Within PBE, a sheet of TeMoO6 (remark: doubtful) is found to have a work function Φ of 8.15 eV.

TiO2 (space group P6_222) was studied in GFN1-xTB (tight binding), where its mean atomic volume equals 17.0 Å³/atom. When TiO2 (P42/mnm) is measured, the volume is 10.41 Å³/atom (diffraction).

Within PBEsol, zinc-blende AlAs (at 3 GPa) is found to have a CBM effective mass of 0.30 m₀. When AlAs (F-43m) at ambient pressure is measured, the electron mass is 0.71 m_e (density-of-states, X minimum).

Within PBEsol, CrGaO3 (space group R32) (+1.5% biaxial strain in the (0001) plane) (remark: doubtful) is found to have a m_h* (harmonic average over directions) of 3.425 m₀.

Within LDA, Pb2NbTiO6 (space group Pmm2) is found to have a computed band gap of 0.00 eV.

Within PBE, InAl2N3 (space group Immm) is found to have a calculated density of 5.786 g/cc, an avg. NN distance r_NN of 2.059 angstrom, a cell parameter a of 3.018 angstrom, a b lattice parameter of 4.371 angstrom, a unit cell dimension c of 9.174 angstrom and an average In-site bond length (6 nearest neighbors) of 2.249 angstrom.

Within WC, RuPtNi2Si4 (space group Pm) (remark: doubtful: it includes the strain energy of another functional's geometry) is found to have a formation enthalpy of -0.61 eV per atom.

Within SevenNet-l3i5 (machine-learned potential), Ba3Mn2O8 (space group R-3m) (+0.5% uniaxial strain along [0001]) is found to have a mean atomic volume of 16.3 Å³/atom. In the lab, unstrained Ba3Mn2O8 (R-3m) shows a volume of 15.53 Å³/atom (295 K, diffraction).

LuVS4 (space group I41/amd) (-2% uniaxial strain along [110]) was studied in r2SCAN, where its cell parameter a equals 8.769 angstrom, its unit cell dimension c equals 7.202 angstrom, its calculated density equals 4.251 g/cc, its avg. NN distance r_NN equals 2.233 angstrom, its min. Lu–1NN distance equals 2.754 angstrom and its d_max from Lu to its first coordination shell equals 2.833 angstrom.

NbMoTiVSi4 (space group Pmm2) (-1.2% biaxial strain in the (010) plane) was studied in PET-MAD-S 1.6 (machine-learned potential), where its mean atomic volume equals 14.4 Å³/atom.

Within PBE, ordered Ga0.625Al0.375N (space group P3m1) (on the lattice of In5Al3N8) is found to have a m_h* (harmonic average over directions) of 0.402 m₀.

Within SevenNet-l3i5 (machine-learned potential), Ti3Nb3Al2C4 (space group P-3m1) is found to have a single-crystal elastic constant C44 of 76.24 GPa.

Within PET-OMat-S+D3(BJ) (machine-learned potential), InGa3Te2Se2 (space group P3m1) (-1% biaxial strain in the (0001) plane) is found to have a mean atomic volume of 27.9 Å³/atom.

Within PBE0@PBE, ordered W0.5Mo0.5S2 (space group P-6m2) (+1.2% uniaxial strain along [11-20]) is found to have a computed band gap of 1.93 eV. In the lab, unstrained W0.5Mo0.5S2 (alloy, P63/mmc) shows a band gap of 1.4 eV (photoluminescence at ambient conditions).

Within PET-MAD-S 1.6 (machine-learned potential), YAlO3 (space group R-3c) (+1.5% biaxial strain in the (0001) plane) is found to have a mean atomic volume of 10.4 Å³/atom. In experiments on unstrained YAlO3 (P63/mmc), the volume is 12.34 Å³/atom (diffraction).

BaSrZrSnO6 (space group P4/mmm) was studied in HSE06@PBE, where its computed E_g^dir equals 3.954 eV.

Within PBE+D3(BJ), Mo2SSe2Te (space group P3m1) (+6.75% shear strain between [11-20] and [0001]) is found to have a total energy per atom referenced to zero strain of 5.564 meV atom⁻¹ and a tangential stress of 1.118 GPa.

TiVSi4 (space group F222) (+1% biaxial strain in the (100) plane) was studied in PBE, where its D(E) averaged from about 0.2 eV below to about 0.2 eV above E_F equals 0.359 states/eV per atom, its total energy per atom referenced to zero strain equals 3.459 meV atom⁻¹ and its average in-plane normal stress (+ tensile, − compressive) equals 3.713 GPa.

Within MACE-MPA-0 (machine-learned potential), Ga3AlB2N6 (space group P-6m2) (remark: doubtful: it includes the strain energy of another functional's geometry) is found to have a formation enthalpy of -0.01 eV per atom.

Within PBEsol, GaAl2BN4 (space group Fmm2) (remark: doubtful: it includes the strain energy of another functional's geometry) is found to have a formation enthalpy of -0.98 eV per atom.

Gd3Cu8In (space group P6_3/mmc) was studied in PBE+U, where its magnetization M equals 1.89 Bohr magnetons per atom.

Within rev-vdW-DF2, BaGeH4 (space group P4/nmm) is found to have a mean atomic volume of 13.3 Å³/atom.

TaNbP2 (space group Pmm2) (Pmm2 order with 12% unlike pairs) was studied in r2SCAN, where its E − E(Pmm2 order, 25% unlike pairs) equals 0.484 meV atom⁻¹.

Within LDA, NbW2Mo3 (space group C2/m) (+1.6% biaxial strain in the (001) plane) is found to have a D(E) averaged from about 0.2 eV below to about 0.2 eV above E_F of 0.496 states/eV per atom and an average in-plane normal stress (+ tensile, − compressive) of 7.715 GPa.